Simulation summary

At the r²SCAN level, Ta2V2CN3 in Pm shows an average nearest-neighbor distance at the 6-coordinate V site of 2.139 Å.

According to HSE, InRuZr2 in P4/mmm (at 8 gigapascals) has a density of electronic states g(E) within roughly 0.2 eV on either side of the Fermi level of 0.564 states/eV per atom and a Fermi-surface average of vF of 3.525 10⁵ m/s.

According to GGA-PBEsol, GaAg3Ba2 in Pmm2 (remark: without LO-TO splitting) has an ω_max(Γ) of 165 cm^-1.

At the r²SCAN level, Ge3C5 in P1 shows a bulk elastic modulus of 140 GPa.

At the WC level, LiAgRh4 in Pmmm shows a mean atomic volume of 13.9 Å³ per atom.

When Cu3Pd (Pm-3m) at ambient pressure is measured, the volume is 12.56 Å³/atom (diffraction). According to r²SCAN, L12 Cu3Pd (at 1.5 gigapascals) has a mean atomic volume of 12.3 Å³ per atom.

According to HSE, PtPdGe in F-43m has a calculated electronic band gap of 0.00 eV.

According to r²SCAN+rVV10, Zn3PdY3Si2 in P-62m has a density of electronic states g(E) within roughly 0.2 eV on either side of the Fermi level of 0.395 states/eV per atom.

At the WC level, AlB2-type HfB2 in P6/mmm shows a density of electronic states g(E) within roughly 0.2 eV on either side of the Fermi level of 0.094 states/eV per atom.

According to r²SCAN+D3(BJ)-ATM, SnZrO4 in Cmmm has a mean atomic volume of 12.5 Å³ per atom.

According to r²SCAN, Pd2ScZn2 in C2/m has a mean atomic volume of 15.8 Å³ per atom.

According to DFT-LDA, Re2GaC in P63/mmc has a mean atomic volume of 12.2 Å³ per atom.